Computed values

Sr4Zr3TiO12 (P-1)
functional: r2SCAN+rVV10, without spin-orbit coupling, averaged at 300 K, over all directions
direction-averaged hole mass: 3.40 m₀

Bi4In4O15(OH) (Pm), non-spin-polarized
functional: DFT-r2SCAN
ρ: 7.88 g cm⁻³
E_coh: 3.96 eV/atom
density of states at the Fermi level: 0.07 per eV per atom

Na3CaMnN3 (C2/m)
functional: DFT-r2SCAN
maximum magnetic moment on an individual atom: 0.94 μB
spontaneous magnetization: 0.00 T
absolute DOS spin polarization at E_F: 0.00 %

LiNb2Se4 (P-3m1)
functional: DFT-r2SCAN
cell volume per atom: 20 Å3/atom

SrMg4Sn2 (P42/mnm)
functional: DFT-r2SCAN
enthalpy of formation: -0.4 eV/atom

ScAl(BO3)2 (R-3), neutral O vacancy, O-rich
functional: DFT-HSE06
ΔE_f: 6.8 eV

Ni7Pt3 (Pmm2), (110) surface
functional: DFT-r2SCAN
surface formation energy: 1.8 J m⁻²

AgMg2InTe4 (I-42m), Mn atom occupying an In lattice site (Mn(In))
functional: the study of a defect (r2SCAN+rVV10, along one configuration coordinate)
FWHM of the defect emission band at room temperature: 0.17 eV

Ba4Zr3TiO12 (Im-3m)
functional: DFT-r2SCAN
ρ: 6.16 g cm⁻³
E_compound − E_competing phases: 10 meV/atom
E_coh: 6.74 eV/atom

TaRhAl (Pnma)
functional: DFT-r2SCAN
ρ: 11.10 g cm⁻³
E_compound − E_competing phases: 248 meV/atom
E_coh: 6.20 eV/atom
density of states at the Fermi level: 0.61 per eV per atom

CaNiP2O7 (P-1)
functional: r2SCAN+U
cell volume per atom: 11 Å3/atom
expt.: volume = 11.32 Å³/atom (diffraction)

K2GeTe3 (C2/m)
functional: DFT-r2SCAN
ρ: 3.69 g cm⁻³
E_compound − E_competing phases: 31 meV/atom
E_coh: 2.81 eV/atom

Rb2Li2SiO4 (P-1)
functional: DFT-HSE06
computed lowest direct bandgap: 5.82 eV

6H-silicon carbide
functional: the study of doping limits (r2SCAN, against HSE06's band edges)
n-type doping limit below the conduction band minimum: -1.55 eV
E_pin(p-type) − E_VBM: -0.66 eV
min(n-type doping limit below CBM, p-type doping limit above VBM): -1.55 eV

RbNdS2 (R-3m)
functional: G0W0 from r2SCAN
remark: 4f levels left out
computed difference between the direct and fundamental G0W0 band gaps without excitonic effects: 0.51 eV

ScTi5N4 (C2/m)
functional: DFT-r2SCAN
remark: −2.29 eV on another face
ΔE_ads(OH) at the r²SCAN level: -1.916 eV